Calculated properties

We ran r²SCAN on fcc Al and found that its near-Fermi-level density of states (DOS, window half-width ≈ 0.2 eV) is 0.367 states/eV per atom, its average v_F is 14.91 10⁵ m/s, its intraband plasma frequency ω_p (isotropic average) is 12.35 eV and its ρ_0λ averaged over transport directions is 5.358 10⁻¹⁶ Ω m². Experimentally, Al (Fm-3m) has a plasma energy of 14.98 eV and a product of resistivity and mean free path of 7.6 10⁻¹⁶ Ω m² (single crystal, by Fuchs' model, residual resistivity against thickness).

When B2 RuAl (space group Pm-3m) (-2% biaxial strain in the (001) plane) is calculated with GGA-PBEsol, the near-Fermi-level density of states (DOS, window half-width ≈ 0.2 eV) is 0.742 states/eV per atom, the average v_F is 5.813 10⁵ m/s, the intraband plasma frequency ω_p (isotropic average) is 8.019 eV, the in-plane Drude plasma frequency is 8.006 eV, the Drude plasma energy ħω_p along the c axis is 8.045 eV and the ρ_0λ averaged over transport directions is 5.454 10⁻¹⁶ Ω m².

When cubic BiIn₂ (space group Fm3̄m, no. 225) (lattice fixed to that of AuIn₂) is calculated with MS2 (remark: doubtful), the near-Fermi-level density of states (DOS, window half-width ≈ 0.2 eV) is 0.553 states/eV per atom.

When AlCoCu2 (space group P4mm) is calculated with GGA-PBEsol, the near-Fermi-level density of states (DOS, window half-width ≈ 0.2 eV) is 0.506 states/eV per atom, the average v_F is 3.618 10⁵ m/s, the spin polarization near the Fermi level is 11.22 %, the G_VRH is 53.89 GPa, the Hill-averaged Young's modulus is 146.4 GPa and the elastic stiffness c11 is 186.8 GPa.

When D022 TiAl₃ (P = 1.5 GPa) is calculated with LDA, the near-Fermi-level density of states (DOS, window half-width ≈ 0.2 eV) is 0.431 states/eV per atom and the average v_F is 4.608 10⁵ m/s.

We ran LDA on tetragonal CaGaO (space group P4/nmm, no. 129) (remark: doubtful) and found that its near-Fermi-level density of states (DOS, window half-width ≈ 0.2 eV) is 0.163 states/eV per atom.

When δ-AuSn (space group P6₃/mmc, no. 194) (under biaxial strain of +1% in the (112̄0) plane) is calculated with RPBE, the near-Fermi-level density of states (DOS, window half-width ≈ 0.2 eV) is 0.318 states/eV per atom and the average v_F is 11.50 10⁵ m/s.

When hexagonal LaTe (space group P6₃/mmc, no. 194) is calculated with rSCAN (remark: doubtful), the near-Fermi-level density of states (DOS, window half-width ≈ 0.2 eV) is 0.706 states/eV per atom.

We ran LDA on ThCr2Si2-type SrCo₂Si₂ and found that its near-Fermi-level density of states (DOS, window half-width ≈ 0.2 eV) is 0.419 states/eV per atom.

We ran LAK on L12 HfAl₃ (remark: doubtful) and found that its near-Fermi-level density of states (DOS, window half-width ≈ 0.2 eV) is 0.441 states/eV per atom and its average v_F is 7.961 10⁵ m/s.

When cubic ZrCu₂Al (space group Fm3̄m, no. 225) (lattice fixed to that of ZrCu₂In) is calculated with LDA, the near-Fermi-level density of states (DOS, window half-width ≈ 0.2 eV) is 0.330 states/eV per atom and the average v_F is 6.932 10⁵ m/s.

When rock-salt ZrN (space group Fm-3m) (at 2.5 GPa) is calculated with RPBE, the near-Fermi-level density of states (DOS, window half-width ≈ 0.2 eV) is 0.335 states/eV per atom and the average v_F is 10.22 10⁵ m/s.

When rutile-type RhO₂ is calculated with GGA-PBE, the near-Fermi-level density of states (DOS, window half-width ≈ 0.2 eV) is 0.609 states/eV per atom.

We ran r²SCAN on orthorhombic TiAl (space group Pnma, no. 62) (lattice fixed to that of TiSi) and found that its near-Fermi-level density of states (DOS, window half-width ≈ 0.2 eV) is 0.740 states/eV per atom.

We ran revPBE on cubic TiAl₂ (space group Fm3̄m, no. 225) and found that its near-Fermi-level density of states (DOS, window half-width ≈ 0.2 eV) is 0.636 states/eV per atom and its average v_F is 4.168 10⁵ m/s.

We ran PW91 on cubic TiMo (space group Pm3̄m, no. 221) and found that its near-Fermi-level density of states (DOS, window half-width ≈ 0.2 eV) is 1.682 states/eV per atom, its average v_F is 4.222 10⁵ m/s, its intraband plasma frequency ω_p (isotropic average) is 8.652 eV and its ρ_0λ averaged over transport directions is 3.655 10⁻¹⁶ Ω m².